{"compound": "TaNdO4", "space_group": "I222, No. 23", "method": "PBEsol", "remark": "4f moments left out", "net magnetic moment μ [μB/atom]": 0.00}
{"compound": "ZnMgO2", "space_group": "Fd-3m, No. 227", "measured": "ZnMgO2 (alloy, P63mc): band gap = 4.5 eV (film)", "method": "HSE06", "calculated VBM–CBM gap [eV]": 4.58}
{"compound": "NbCrO", "space_group": "P4/nmm, No. 129", "method": "r2SCAN", "ΔEf [eV/atom]": -1.13}
{"compound": "TiInSc7Mg2Te14Se2", "space_group": "R3m, No. 160", "method": "HSE06", "calculated smallest valence-to-conduction band separation at the same k-point [eV]": 0.50}
{"compound": "Al5As3S3", "space_group": "Pna21", "method": "an optimally tuned hybrid with spin-orbit coupling", "calculated VBM–CBM gap [eV]": 3.68}
{"compound": "Cd3MgTe4", "space_group": "I-42m, No. 121", "method": "G₀W₀@r²SCAN (with r²SCAN's spin-orbit coupling added)", "calculated spin-orbit-corrected G0W0 minimum direct gap [eV]": 2.09, "calculated minimum direct gap minus fundamental gap from G0W0 with spin-orbit coupling [eV]": 0.00}
{"compound": "Mg3ZnS4", "space_group": "P-43m", "method": "r2SCAN", "ΔEf [eV/atom]": -1.47}
{"compound": "PtNi2Ti", "space_group": "Cmcm, No. 63", "system": "(110)-oriented surface, non-spin-polarized", "method": "r2SCAN", "WF [eV]": 5.07}